Simulation summary

GeSi5N8 in R-3m was studied in GGA-PBE, where its lattice constant a equals 5.561 Å and its unit-cell parameter c equals 13.69 Å.
Tin on the gallium site (SnGa) (site 3 of 3) in Ga3AlO6 in R3 (with 8.33% tin) was studied in GGA-PBEsol, where its lattice constant a equals 5.004 Å, its unit-cell parameter c equals 13.47 Å, its avg. dopant–NN distance (6 neighbors) equals 2.109 Å and its per-atom volume change ΔV/V0 equals 3.228 %.
In3GaSe3S in P3m1 (at a (0001) biaxial strain of +3%, indices referred to the ordered structure's axes) was studied in PBE+D3(BJ), where its lattice constant a equals 4.036 Å and its unit-cell parameter c equals 16.09 Å.
TaIrTe4 in Pmn21 was studied in r2SCAN+D3(BJ), where its lattice constant a equals 3.785 Å, its unit cell dimension b equals 12.54 Å, its unit-cell parameter c equals 13.44 Å, its ρ equals 9.196 g cm⁻³, its mean nearest-neighbour distance equals 2.692 Å and its average spacing between neighboring layers equals 6.722 Å. Experiment gives it a = 3.75, b = 12.46 Å (STEM imaging and electron diffraction, on the paper's own axes).
Vanadium on the niobium site in TaNb2CN2 in P-6m2 (sublattice concentration 1/8) was studied in GGA-PBEsol, where its lattice constant a equals 2.947 Å, its unit-cell parameter c equals 8.516 Å, its avg. dopant–NN distance (6 neighbors) equals 2.192 Å and its per-atom volume change ΔV/V0 equals -1.517 %.
Within GGA-PBEsol, silicon on the arsenic site (SiAs) (next to 3 Ga and 1 In) in InGa2As3 in Imm2 (sublattice concentration 1/15) is found to have a lattice constant a of 4.093 Å, a unit cell dimension b of 12.32 Å, a unit-cell parameter c of 5.838 Å, an avg. dopant–NN distance (4 neighbors) of 2.444 Å and a per-atom volume change ΔV/V0 of -0.276 %.
InOBr (indium oxybromide) in Pmmn was studied in r2SCAN+D3(BJ), where its lattice constant a equals 3.639 Å, its unit cell dimension b equals 4.067 Å and its unit-cell parameter c equals 8.669 Å. When it is measured, a = 3.611 Å (quoted from ICSD 24059, on the paper's own axes).
Within GGA-PBE, Ag substituting for Re in TaRe in Cmmm (1 in 16) is found to have a lattice constant a of 3.212 Å, a unit cell dimension b of 4.602 Å, a unit-cell parameter c of 4.460 Å, an avg. dopant–NN distance (8 neighbors) of 2.838 Å and a per-atom volume change ΔV/V0 of 0.546 %.